First-principles data

Task: estimate the PBEsol result for AgCaI5Br (P1).
Answer: bulk modulus 17 GPa

Q: What does HSE06 give for PtCo3N (Pm-3m) (-2% isotropic strain within the (001) plane)?
A: The calculated band gap is 0.0 eV.

Q: What does r²SCAN give for SnCdNa2SeS3 (P1)?
A: The hole mass (harmonic mean over directions) is 0.707 m_e, the highest zone-centre vibration of the computed cell is 344.9 cm⁻¹ and the energy of mixing from Na2CdSnS4 and Na2CdSnSe4 in the I-4 structure is 1.028 meV/atom.

Task: estimate the PBEsol result for ScAcNa2Se4 (P2/m).
Answer: bulk modulus 39 GPa

Q: What does LDA give for BaO (F-43m) (remark: without LO-TO splitting)?
A: The highest zone-center phonon is 287 cm-1.
Experimentally, BaO (Fm-3m) has a highest zone-centre phonon of 146 cm⁻¹ (infrared TO mode).

Q: What does PET-MAD-S 1.6 (machine-learned potential) give for InGa3As3Sb (P3m1) (remark: without LO-TO splitting)?
A: The highest zone-center phonon is 261 cm-1.

Q: What does MACE-MPA-0 (machine-learned potential) give for IrCuAl4 (R-3m)?
A: The lowest optical phonon at the zone centre (negative if imaginary) is 83.95 cm⁻¹.

Task: estimate the optPBE-vdW result for Sb2S2Se (R-3m) (under 1.5 GPa pressure) (remark: without LO-TO splitting).
Answer: highest zone-center phonon 271 cm-1

Q: What does PBEsol give for MoSiGe (P3212)?
A: The formation energy is -0.4 eV/atom.

Task: estimate the HSE06 result for Zn3RuCa2 (R-3m).
Answer: density of states within about 0.4 eV of the Fermi level 0.397 states/eV per atom

Q: What does HSE06 give for In3GaSeS3 (Pm) (-3% biaxial strain in the (001) plane)?
A: The lattice constant a is 4.924 Å, the lattice constant b is 3.796 Å, the lattice constant c is 10.45 Å, the density is 5.009 g/cm³, the mean distance to the nearest neighbour is 2.471 Å and the shortest distance from Ga to its first shell of neighbours is 2.334 Å.

Task: estimate the MACE-MPA-0 (machine-learned potential) result for Nb5Fe (P4/mmm) (-0.8% biaxial strain in the (001) plane) (remark: without LO-TO splitting).
Answer: highest zone-center phonon 241 cm-1

Q: What does r²SCAN give for YAg2 (I4/mmm)?
A: The resistivity times mean free path, ρλ (in the basal plane) is 16.04 10⁻¹⁶ Ω m² and the resistivity times mean free path, ρλ (along c) is 17.65 10⁻¹⁶ Ω m².

Task: estimate the r²SCAN result for ZnNi2Sc3 (P4/mmm) (-2.4% isotropic strain within the (100) plane) (remark: without LO-TO splitting).
Answer: highest zone-center phonon 287 cm-1

Task: estimate the HSE06 result for SnMoS4 (I-4).
Answer: calculated smallest direct gap 0.363 eV

Q: What does PBEsol give for Hf2GePtS8 (C2/m)?
A: The hole mass (harmonic mean over directions) is 0.553 m_e, the shear modulus (Hill average) is 29.21 GPa, the Young's modulus (Hill average) is 71.93 GPa, the Poisson's ratio (Hill average) is 0.231 and the longitudinal speed of sound in a polycrystal is 3.762 km/s.

Q: What does HSE06 give for TiGaSi (Cmcm) (at 9 GPa) (remark: without LO-TO splitting)?
A: The highest zone-center phonon is 436 cm-1.

Task: estimate the HSE06 result for Al3GaP3As (Pm).
Answer: calculated band gap 2.1 eV

Q: What does r2SCAN+rVV10 give for BeMg3C8 (Immm) (remark: doubtful: the cell and its end members may not have kept one structure)?
A: The energy of mixing from MgC2 and BeC2 in the P42/mnm structure is 69.96 meV/atom.

Q: What does r²SCAN give for TaTiSb (I4/mmm)?
A: The lowest optical phonon at the zone centre (negative if imaginary) is 98.86 cm⁻¹.

Q: What does LDA give for Ga2Cr2YC (P4/mmm)?
A: The magnetic moment is 0.0 μB/atom.

Task: estimate the PBEsol result for Sc3NiCu2 (P4/mmm).
Answer: resistivity times mean free path, ρλ (in the basal plane) 8.217 10⁻¹⁶ Ω m², resistivity times mean free path, ρλ (along c) 10.66 10⁻¹⁶ Ω m², Poisson's ratio (Hill average) 0.314, longitudinal speed of sound in a polycrystal 5.465 km/s, transverse speed of sound in a polycrystal 2.847 km/s and elastic Debye temperature 375.8 K

Task: estimate the PBEsol result for WMnCrAl (F-43m).
Answer: lowest optical phonon at the zone centre (negative if imaginary) 197.1 cm⁻¹

Task: estimate the HSE06 result for NbTiPb2O6 (P4/mmm) (+2% isotropic strain within the (001) plane).
Answer: lowest optical phonon at the zone centre (negative if imaginary) -63.64 cm⁻¹